Calculated properties

| Formula | Symmetry | Functional | Average volume per atom [Å³/atom] | expt. |
|---|---|---|---|---|
| monoclinic BiTaO$_4$ | Cm | PBEsol | 15.1 | BiTaO4 (Pnna): volume = 13.72 Å³/atom (diffraction) |
| monoclinic MgZnCd$_5$Te$_7$ | Cm | PBEsol | 33.1 | - |